Within r2SCAN, hexagonal SrAuCu4 (space group P-6m2) is found to have a density of 8.786 g/cm³, a mean distance to the nearest neighbour of 2.628 Å, a lattice constant a of 5.368 Å, a lattice constant c of 4.080 Å and a mean distance from the Au site to its 6 nearest neighbours of 2.610 Å.

tetragonal Ba2In2P2O (space group I4/mmm) was studied in SCAN, where its density of states within about 0.2 eV of the Fermi level equals 0.486 states/eV per atom.

Zr2InGe (space group P4/mmm) was studied in PET-OMat-S (machine-learned potential), where its formation energy equals -0.44 eV per atom.

hexagonal AlB2 (space group P6/mmm) (under uniaxial strain of +1% in the [1-100] direction) was studied in PBEsol, where its volume equals 8.5 Å³ per atom.

Within SCAN0, monoclinic C8H4N2 (space group P21/c) (under an applied pressure of 4.5 GPa) is found to have a calculated smallest direct gap of 4.541 eV.

tetragonal Cu2AuGaSe4 (space group I-42m) was studied in HSE06, where its calculated band gap equals 0.00 eV.

Within PET-MAD-S 1.6 (machine-learned potential), rhombohedral Al6PAs5 (space group R3) is found to have a bulk modulus of 71 GPa.

Within r2SCAN, orthorhombic Zr6FeGa5 (space group Immm) is found to have a net magnetic moment of 0.17 μB per atom.

Within HSE06, monoclinic Ga4Al3InAs6Sb2 (space group Cm) is found to have a calculated smallest direct gap of 0.960 eV and a hole mass (harmonic mean over directions) of 0.175 m_e.

Within HSE06, WC-type RuB (under an applied pressure of 1.5 GPa) is found to have a density of states within about 0.2 eV of the Fermi level of 0.187 states/eV per atom and a mean Fermi velocity of 9.553 10⁵ m/s.

tetragonal ordered Sr0.8Ba0.2S (space group I4/m) was studied in PBEsol, where its formation energy equals -2.17 eV per atom.

Within SevenNet-0+D3(BJ) (machine-learned potential), monoclinic Sr2Zr3O8 (space group C2/m) (under an applied pressure of 8 GPa) is found to have a volume of 14.5 Å³ per atom.

Within PBEsol, hexagonal SrGa2 (space group P6/mmm) (under uniaxial strain of +3% in the [1-100] direction) is found to have a density of states within about 0.2 eV of the Fermi level of 0.476 states/eV per atom, a mean Fermi velocity of 5.212 10⁵ m/s and a uniaxial stress, positive in tension of 3.151 GPa.

cubic perovskite BaZrO3 was studied in PBEsol, where its Poisson's ratio (Hill average) equals 0.250, its longitudinal speed of sound in a polycrystal equals 6.837 km/s, its transverse speed of sound in a polycrystal equals 3.949 km/s and its elastic Debye temperature equals 533.9 K. In the lab, it shows a Poisson's ratio of 0.237 (polycrystal, 96% dense, 298 K) and a Debye temperature of 544 K (from elastic constants, ultrasonic pulse echo).

Within TPSS, Hf3CoNi2Si3 (space group P3m1) is found to have a density of states within about 0.2 eV of the Fermi level of 0.595 states/eV per atom.

Within r2SCAN, BaFe4O7 (space group P63/m) (+2.25% uniaxial strain along [1-100], other dimensions held) (remark: not the ground state) is found to have a largest spin moment on one atom of 4.108 μB, an energy relative to the unstrained cell of 4.198 meV/atom and a uniaxial stress, positive in tension of 4.337 GPa.

trigonal ScLaAl2O6 (space group P-3m1) was studied in GW (G₀W₀@PBE), where its calculated band gap equals 5.25 eV.

monoclinic BaBiO3 (space group C2/m) (+1.5% uniaxial strain along [001]) was studied in PBEsol, where its energy relative to the unstrained cell equals 1.677 meV/atom and its uniaxial stress, positive in tension equals 2.275 GPa.

Within PBEsol, MgGeF6 (space group P-31c) (on the lattice of MgTiF6) is found to have a median energy of the optical transitions of 14.14 eV.

trigonal Lu2InGaC2O2 (space group P3m1) was studied in PBEsol (remark: without LO-TO splitting), where its highest zone-center phonon frequency equals 619 cm⁻¹.

triclinic CH8N4O4S (space group P-1) was studied in HSE06+D3(BJ), where its calculated smallest direct gap equals 7.092 eV.

orthorhombic PtNO2F6 (space group Cmmm) (under an applied pressure of 8 GPa) was studied in HSE06+D3(BJ), where its largest spin moment on one atom equals 0.560 μB.

Within DSH, trigonal WMoAs2Br2 (space group P3m1) is found to have a calculated smallest direct gap of 1.360 eV.

monoclinic Mg2Zn5STe6 (space group Cm) was studied in PBEsol, where its volume equals 28.0 Å³ per atom.